{"formula": "Li2PtBr6", "sg": "P-31m", "xc": "DFT-LDA", "average electron effective mass [m_e]": 2.24}
{"formula": "ScAsS4", "sg": "P-1", "xc": "vdW-DF2", "average electron effective mass [m_e]": 1.08}
{"formula": "ordered Ga₀.₂₅Al₀.₇₅N", "sg": "Cc", "case": "V(N)⁰ (site 4 of 4), 32-atom supercell", "xc": "HSE", "calculated max. energy gap near EF [eV]": 2.491, "calculated HOMO-LUMO gap [eV]": 0.000, "measured": "Ga0.25Al0.75N (alloy, P63mc): band gap = 5.2 eV (film, doped, 295 K, photoluminescence)"}
{"formula": "Ca₃ZnO", "sg": "R3̄m", "xc": "HSE", "DOS near EF (about ±0.4 eV) [states/eV per atom]": 0.417}
{"formula": "Ba3Sr5Mg", "sg": "Imm2", "xc": "PET-MAD-S 1.6 (machine-learned potential)", "Hill shear modulus [GPa]": 6.73, "modulus of elasticity (Hill average) [GPa]": 17.25, "Γ-point frequency of the computational cell's topmost phonon branch [cm^-1]": 112.1, "energy relative to the composition-weighted average of Ba₈Mg and Sr₈Mg in their I4/mmm forms [meV atom⁻¹]": 13.27, "Poisson's ratio (Hill)": 0.282, "polycrystalline longitudinal elastic wave velocity vl [km/s]": 2.706}
{"formula": "(112̄0) ordered In₀.₆Ga₀.₄P₀.₈Sb₀.₂ surface", "sg": "R3m", "case": "8.2 Å thick film", "xc": "HSE", "calculated energy band gap [eV]": 1.72}
{"formula": "(112̄0) Au₂SnSb surface", "sg": "R3̄m", "case": "4.1 Å thick film", "xc": "GGA-PBEsol", "DOS near EF (about ±0.2 eV) [states/eV per atom]": 0.425}
{"formula": "(112̄0) Pt₂AgCu₄ surface", "sg": "R3m", "case": "4.0 Å thick film", "xc": "PET-MAD-S 1.6 (machine-learned potential)", "E_surf [J/m^2]": 1.81}
{"formula": "(101̄0) Sc₂S surface", "sg": "P6₃/mmc", "case": "8.9 Å thick film", "xc": "GGA-PBEsol", "workfunction [eV]": 2.99}
{"formula": "(010) ordered AlAs₀.₅Sb₀.₅ surface", "sg": "Pmc2₁", "case": "21.7 Å thick film", "xc": "GGA-PBEsol", "E_surf [J/m^2]": 0.59}
{"formula": "CrZn₃Ir₅", "sg": "Imm2", "xc": "SevenNet-0 (machine-learned potential)", "cell volume per atom [A^3/atom]": 14.0}
{"formula": "(100) ordered AlP₀.₄As₀.₆ surface", "sg": "C2", "case": "8.8 Å thick film", "xc": "HSE", "calculated direct gap Eg,dir [eV]": 1.038}
{"formula": "Cd4HgSTe4", "sg": "R3m", "case": "(11-20) surface, 6.8 Å film", "xc": "r²SCAN", "ionization energy [eV]": 5.49}
{"formula": "Y2NiIn", "sg": "P4/mmm", "xc": "r²SCAN", "remark": "doubtful", "Fermi velocity averaged over the Fermi surface [10⁵ m/s]": 4.809}
{"formula": "(010) Ba₂HgPSb surface", "sg": "P2₁/m", "case": "11.7 Å thick film", "xc": "TASK", "EA [eV]": 2.31}
{"formula": "(100) Pd₈InAl₂ surface", "sg": "C2/m", "case": "12.9 Å thick film", "xc": "r²SCAN", "workfunction [eV]": 4.44}